At the DFT-r2SCAN level, Na3AgBi2O6 in C2 shows a calculated least direct gap of 1.53 eV. In experiments on La2MoO6 (I-42m), the band gap is 3.65 eV (powder, absorption edge from reflection spectrum). According to DFT-r2SCAN, La2MoO6 in I-42m has a calculated least direct gap of 4.07 eV.